When AlAs2B2P (space group Imm2) (at 5 GPa) is calculated with PBEsol, the volume is 15.1 Å³ per atom.

We ran Stillinger-Weber (force field) on ZnS (space group P3m1) and found that its volume is 19.7 Å³ per atom. As measured, ZnS (16-layer polytype, P63mc) has a volume of 19.78 Å³/atom (diffraction).

We ran PBEsol+D3 on Bi3O4Br (space group P4/mmm) and found that its volume is 17.6 Å³ per atom. Measurements on Bi3O4Br (Pnna) find a volume of 19.23 Å³/atom (diffraction).

We ran PBEsol on Al3AsP2 (space group Imm2) (+1% biaxial strain in the (100) plane) and found that its volume is 21.5 Å³ per atom.

We ran PBEsol on Ru2AlCu (space group R-3m) and found that its volume is 13.2 Å³ per atom.

We ran PBEsol on As2CoLaNi (space group I-4m2) (-1% uniaxial strain along [001]) and found that its volume is 16.6 Å³ per atom.

When BaFGaSi (space group P4/nmm) is calculated with HSE06, the volume is 21.8 Å³ per atom.

When K2S3SeSnTh (space group Pm) is calculated with rev-vdW-DF2, the volume is 28.5 Å³ per atom.

We ran r²SCAN+D3(BJ)-ATM+SOC on Pt2ZnGa2 (space group P-3m1) and found that its volume is 16.0 Å³ per atom.

We ran HSE06+D3(BJ) on CSe2Ta2 (space group R-3m) and found that its volume is 16.2 Å³ per atom.

When BaILuO6 (space group P312) (+2% biaxial strain in the (0001) plane) is calculated with PBEsol, the volume is 16.6 Å³ per atom.

When GeMgN2 (space group P3m1) (-1% uniaxial strain along [0001]) is calculated with AM05, the volume is 11.9 Å³ per atom.

When PtS3SeSn (space group Cm) is calculated with rVV10, the volume is 22.7 Å³ per atom.

When ordered In0.5Ga0.5Te (space group I4/mcm) (-1% uniaxial strain along [100]) is calculated with PBEsol, the volume is 28.4 Å³ per atom.

When BaRaPdO3 (space group C2/c) is calculated with r²SCAN, the volume is 18.2 Å³ per atom.

We ran SCAN+rVV10 on CMg2Pt6 (space group Fm-3m) and found that its volume is 14.0 Å³ per atom.

We ran LDA on As2Ga3N (space group P3m1) and found that its volume is 18.4 Å³ per atom.

We ran PBEsol on AuPtZr4 (space group P4/mmm) and found that its volume is 20.0 Å³ per atom.

We ran r²SCAN on NbNiSi (space group P6_3mc) and found that its volume is 13.7 Å³ per atom.

We ran HISS on Sc6Au4AlIn (space group I4/mmm) and found that its volume is 20.0 Å³ per atom.

When AsSb3Se2Te4 (space group Cm) is calculated with HSE06+D3(BJ), the volume is 27.6 Å³ per atom.

We ran LC-ωPBE+SOC on Cs2CdSe2 (space group Ibam) and found that its volume is 38.1 Å³ per atom.

When CuK4O2RbS (space group P4/mmm) is calculated with LDA, the volume is 25.2 Å³ per atom.

When NiAl (space group P3m1) is calculated with r²SCAN, the volume is 12.5 Å³ per atom. When NiAl (Pm-3m) is measured, the volume is 11.96 Å³/atom (diffraction).